Calculated properties

At the DFT-HSE06 level, Y3CuSnS7 (P63) shows a lattice thermal conductivity in its best direction at 300 K by the Boltzmann equation in HSE06 of 1.43 W/(m K).
At the DFT-r2SCAN level, CsClF₂ (R3̄m, no. 166) shows a density of 3.90 g/cm³, an energy above competing phases of -72 meV/atom and a cohesive energy of 2.79 eV/atom.
According to r2SCAN+rVV10, CsGaSO3Cl3F (P1) has a magnetic moment of 0.00 μB per atom.
According to DFT-r2SCAN, the (100) Hf₄O₅N₂ surface (I4cm, no. 108) has a surface energy of 2.24 J/m².
According to DFT-r2SCAN, the (021) Ti₅Si₄ surface (Pnma, no. 62) has a surface energy of 2.11 J/m².
According to isotropic Eliashberg theory in r2SCAN, Ti₃Nb₂CN₄ (R3̄m, no. 166) has a superconducting temperature by isotropic Eliashberg theory of 18.8 K.
At the r2SCAN+rVV10 level, Ta₁₀Sb₅As₂Te (Pm, no. 6) shows a formation energy of -0.33 eV per atom.
In the lab, MgZn2 (P63/mmc) shows a formation enthalpy of -32.7 kJ/mol (298 K, tin solution calorimetry). According to DFT-r2SCAN, eta-MgZn2 (P63/mmc) has a formation energy of -0.17 eV per atom.
According to Boltzmann equation in PET-MAD, on a structure that the potential relaxed and DFT didn't, ZnBe₂O₃ (Cmc2₁, no. 36) (temperature: 300) has a mean lattice thermal conductivity at 300 K by the Boltzmann equation in a learned potential of 28.66 W/(m K), a lattice thermal conductivity in its best direction at 300 K by the Boltzmann equation in a learned potential of 31.13 W/(m K), a lattice thermal conductivity in its worst direction at 300 K by the Boltzmann equation in a learned potential of 24.04 W/(m K), a ratio of the best direction's lattice thermal conductivity to the worst's at 300 K by the Boltzmann equation in a learned potential of 1.30, a mean lattice thermal conductivity with one isotope of each element at 300 K by the Boltzmann equation in a learned potential of 30.06 W/(m K) and a mean width of the phonons, as a share of their frequency, at 300 K by the Boltzmann equation in a learned potential of 0.82 %.
According to r2SCAN+U, Bi₂CoCrO₆ (R3, no. 146) has a calculated least direct gap of 1.73 eV.
According to DFT-r2SCAN, the (101̄3) YZnSn surface (P6₃/mmc, no. 194) has a surface energy of 1.16 J/m².
In experiments on SiO2 (P42/mnm), the optical gap is 8.75 eV (single crystal, 290 K, optical absorption threshold). At the DFT-PBEsol level, silicon(IV) oxide (C2/c, no. 15) shows a calculated least direct gap of 5.50 eV.